{"compound": "PbSiH₃", "space_group": "P3̄m1", "method": "r2SCAN+rVV10", "density [g cm⁻³]": 3.98, "decomposition energy ΔE_d (compound minus competing phases) [meV atom⁻¹]": 145, "atomization energy per atom [eV atom⁻¹]": 2.84, "density of states at the Fermi level [per eV per atom]": 0.02}
{"compound": "B2O3", "space_group": "Pbcn", "method": "r2SCAN", "average volume per atom [Å³/atom]": 7.5, "experiment": "B2O3 (P3121): volume = 9.05 Å³/atom (diffraction)"}
{"compound": "sodium chromium fluoride (Na₄CrF₆)", "space_group": "P4/mmm", "method": "r2SCANh", "largest site-resolved magnetic moment [μB]": 2.81, "magnetization [T]": 0.00, "energetic preference for ferromagnetism over the lowest-lying alternative ordering [meV per magnetic atom]": -51}
{"compound": "Ti2Se5", "space_group": "P-1", "method": "r2SCAN+rVV10", "average volume per atom [Å³/atom]": 22.1}